Zn2(BO3)(OH) (P21): calculated and measured properties

Formation energy: experiment: -3030 kJ/mol for Zn4B2H2O8, or -1.963 eV/atom (formation enthalpy, powder, solution calorimetry in hydrochloric acid) | calculated: r²SCAN -1.838 eV/atom; HSE -1.798 eV/atom; MACE-MPA-0 (machine-learned potential) -1.848 eV/atom; r²SCAN+rVV10 -1.855 eV/atom; GGA-PBEsol -1.726 eV/atom
Band gap: experiment: 5.33 eV (powder, 295 K, diffuse reflectance) | calculated: DD-r²SCANH with spin-orbit coupling 7.13 eV; DD-RSH-CAM with spin-orbit coupling 7.59 eV; HSE 5.03 eV; DD-RSH-CAM 7.60 eV; r²SCAN+rVV10 3.54 eV; TASK 5.09 eV; G₀W₀@r²SCAN 6.21 eV; an optimally tuned hybrid with spin-orbit coupling 6.82 eV; r²SCAN 3.58 eV